First-principles data

Formula  Space group  Theory  Remark  Result  lab value
Sc5Ga3  P63/mcm  rev-vdW-DF2  -  formation energy -0.5 eV per atom  formation enthalpy -475 kJ/mol (give or take 0.021, by high-temperature direct synthesis calorimetry)
sodium trititanate (Na2Ti3O7)  P21/m  PBE  -  highest phonon at Γ with LO-TO splitting 911 cm⁻¹  -
spinel cadmium chromite  -  PBE+D3  -  formation energy -1.7 eV per atom  -
CsTbCdSe3  Cmcm  vdW-DF-cx  -  lattice constant a 4.233 Å; lattice constant b 15.783 Å; lattice constant c 11.012 Å  a = 4.261, b = 15.832, c = 11.11 Å (153 K, diffraction, on the paper's own axes)
Co2Si  Pnma  r²SCAN+D3  -  spin moment of Co 1.05 μB  -
chalcopyrite copper gallium diselenide  I-42d  rev-vdW-DF2  -  elastic constant C33 85.7 GPa; elastic constant C44 38.2 GPa; elastic constant C66 38.7 GPa  -
spinel zinc manganite  -  r2SCAN  with HSE06's ε∞  highest phonon at Γ with LO-TO splitting 736 cm⁻¹  -
Cs2HgSn3S8  P212121  optB88-vdW  -  formation energy -0.7 eV per atom  -